Calculated properties

compound; symmetry; case; method; atomic volume [A^3/atom]; observed
Sc4AlGaN6; P4/nmm; (100) in-plane biaxial strain of +1.5%; PET-OMAD-S (machine-learned potential); 11; -
Ag2PbGeO4; P-3m1; at 6 gigapascals; SevenNet-l3i5 (machine-learned potential); 15; -
Sb; P63/mmc; -; PBE+D3(BJ); 26; volume = 25.11 Å³/atom (diffraction)
AsS; Fm-3m; -; LDA; 18; AsS (P21/c): volume = 25.11 Å³/atom (diffraction)